Calculated properties

crystal	symmetry	case	functional	remark	result	measured
double perovskite Ba2FeMoO6	Fm-3m	-1.6% biaxial strain in the (110) plane	r2SCAN meta-GGA	-	net magnetic moment μ 0.40 Bohr magnetons per atom	unstrained Ba2FeMoO6 (double perovskite, Fm-3m): saturation moment per atom = 0.3 μB (polycrystal, high-field value, low temperature, SQUID magnetometry)
monoclinic Sn₃SiS₄Se₄	P2/m	+1.5% isotropic strain within the (100) plane	HLE17	-	average electron effective mass 0.49 m₀	-
SiSbTe3	Cm	-	rev-vdW-DF2	-	D(E) averaged from about 0.4 eV below to about 0.4 eV above E_F 0.430 states/eV per atom; configurational energy relative to the ordered Cm structure containing 33% unlike pairs -0.001 meV atom⁻¹	-
fcc Pd	-	+1.5% isotropic strain within the (111) plane	DFT (PBEsol)	-	D(E) averaged from about 0.2 eV below to about 0.2 eV above E_F 2.216 states/eV per atom; Fermi velocity averaged over the Fermi surface 2.961 10⁵ m/s; E_strain 5.333 meV atom⁻¹; half-trace of the in-plane stress tensor (compression negative) 3.966 GPa	-
tetragonal Mo₃Cr₅	P4/mmm	-	DFT (PBEsol)	-	ΔE_f 0.08 eV/atom	-
monoclinic BeZnHg₃Te₅	Pm	-	PBE0	-	calculated lowest direct bandgap 1.388 eV	-
tetragonal Zn₂InBi₂	I4/mmm	in the unit cell of Zn₂InSb₂	DFT-LDA	-	D(E) averaged from about 0.2 eV below to about 0.2 eV above E_F 0.367 states/eV per atom	-
tetragonal YGe₂TaO₈	I4̄m2	ε_[001] = +1.5%, uniaxial	DFT (PBEsol)	-	E_strain 2.969 meV atom⁻¹; uniaxial tensile stress (negative in compression) 5.390 GPa	-
tetragonal Fe₃Pt₂Ni₃	P4̄m2	-	WC	-	net magnetic moment μ 1.41 Bohr magnetons per atom	-
cubic AuIn₂	Fm3̄m	ε_[111] = -1.5%, uniaxial	r²SCAN+SOC	-	atomic volume 23.3 Å3/atom	unstrained AuIn2 (Fm-3m): volume = 22.91 Å³/atom (diffraction)
monoclinic H₄NiO₂F₂	C2/m	-	r²SCAN+SOC	-	calculated band gap 3.01 eV	-
La2WO6	Pmn21	-	r2SCAN meta-GGA	doubtful	directionally averaged hole effective mass (harmonic mean) 2.684 m₀	-
LiAlPb2O6	P-31m	-	MACE-MPA-0 (machine-learned potential)	-	G_Hill 61.07 GPa; polycrystalline Young's modulus (Hill) 158.9 GPa; c11 243.7 GPa; c12 115.7 GPa; c13 64.10 GPa; c33 228.1 GPa	-
tetragonal Lu₃O₄Br	P4/mmm	-	DFT (PBEsol)	doubtful: the cell is unstable against strain in DFT	c11 193.4 GPa; c12 74.29 GPa; c13 19.31 GPa; c33 92.25 GPa; c44 -12.38 GPa	-
rhombohedral Hf₅C₄N	R3̄m	-	SevenNet-0 (machine-learned potential)	-	G_Hill 138.4 GPa; polycrystalline Young's modulus (Hill) 351.2 GPa; c11 429.2 GPa; c12 154.7 GPa; c13 174.0 GPa; c33 411.0 GPa	-
TaNiB	Cmcm	-	r2SCAN meta-GGA	-	length of lattice vector a 3.265 Å; unit-cell parameter b 13.21 Å; c-axis length 3.053 Å; crystal density 12.63 g/cc; mean nearest-neighbour distance 2.136 Å; minimum first-shell distance around B 1.791 Å	-
tetragonal La₃Si₂C₂	I4/mmm	-	r2SCAN meta-GGA	-	c33 139.6 GPa; c44 19.08 GPa; ν_VRH 0.318; longitudinal wave speed c_L in a polycrystal 4.674 km s⁻¹; polycrystalline shear wave velocity 2.415 km s⁻¹; Debye temperature from elastic constants 288.7 K	-
monoclinic NaAuH₂S₂	Pm	-	DFT (PBEsol)	-	atomic volume 16.7 Å3/atom	-
rhombohedral LiRhS₂	R3̄m	-	GW (G₀W₀@r²SCAN)	-	calculated band gap 1.65 eV	-
monoclinic RhCo₆	C2/m	+0.5% isotropic strain within the (001) plane	r2SCAN meta-GGA	-	D(E) averaged from about 0.2 eV below to about 0.2 eV above E_F 0.766 states/eV per atom; near-E_F spin polarization -60.25 %; maximum atom-resolved spin moment 1.956 μB; E_strain 0.609 meV atom⁻¹; half-trace of the in-plane stress tensor (compression negative) 1.965 GPa	-
tetragonal ordered In₀.₆Ga₀.₄As	I4̄m2	-	r2SCAN meta-GGA	-	atomic volume 26.1 Å3/atom	-
alpha2-Ti₃Al	-	-	DFT (PBEsol)	-	atomic volume 16.1 Å3/atom	volume = 16.72 Å³/atom (300 K, diffraction)
tetragonal In₂BiSe	P4/mmm	-	HISS	-	calculated band gap 0.00 eV	-
trigonal ZrNb₂ReS₈	P3m1	+6.75% shear deformation between [11̄00] and [112̄0]	v2-sregTM	-	D(E) averaged from about 0.4 eV below to about 0.4 eV above E_F 0.535 states/eV per atom	-
orthorhombic CaCuO₂	Cmmm	ε_biax = +3% in the (010) plane, all other strains zero	r²SCAN+D3(BJ)	-	D(E) averaged from about 0.2 eV below to about 0.2 eV above E_F 0.277 states/eV per atom; E_strain 19.25 meV atom⁻¹; half-trace of the in-plane stress tensor (compression negative) 8.409 GPa	-
A15 Mo3Al	Pm-3n	-	HSE06 hybrid DFT	-	calculated band gap 0.00 eV	band gap = 0 eV (A15, a metal, no gap)
Lu2Ru2O7	Fd-3m	-	r2SCAN meta-GGA	-	net magnetic moment μ 0.36 Bohr magnetons per atom	-
orthorhombic Mn₃Fe₂Ni₂	Imm2	under 10 GPa	HSE06 hybrid DFT	-	D(E) averaged from about 0.2 eV below to about 0.2 eV above E_F 0.260 states/eV per atom; near-E_F spin polarization -25.66 %; maximum atom-resolved spin moment 3.653 μB	-
orthorhombic In₆AlGaP₈	Amm2	-	B1WC	-	calculated band gap 1.79 eV	-
NiIn4	I41/amd	on the lattice of AuIn4	DFT (PBEsol)	-	calculated band gap 0.00 eV	-
monoclinic Fe₅Co₃Ni₆	Cm	-	DFT (PBEsol)	-	D(E) averaged from about 0.4 eV below to about 0.4 eV above E_F 1.100 states/eV per atom; near-E_F spin polarization -39.09 %; maximum atom-resolved spin moment 2.595 μB	-
orthorhombic Cr₂B	-	+4.5% uniaxial deformation along [100], cell otherwise fixed	r2SCAN meta-GGA	-	E_strain 31.35 meV atom⁻¹; uniaxial tensile stress (negative in compression) 23.03 GPa	-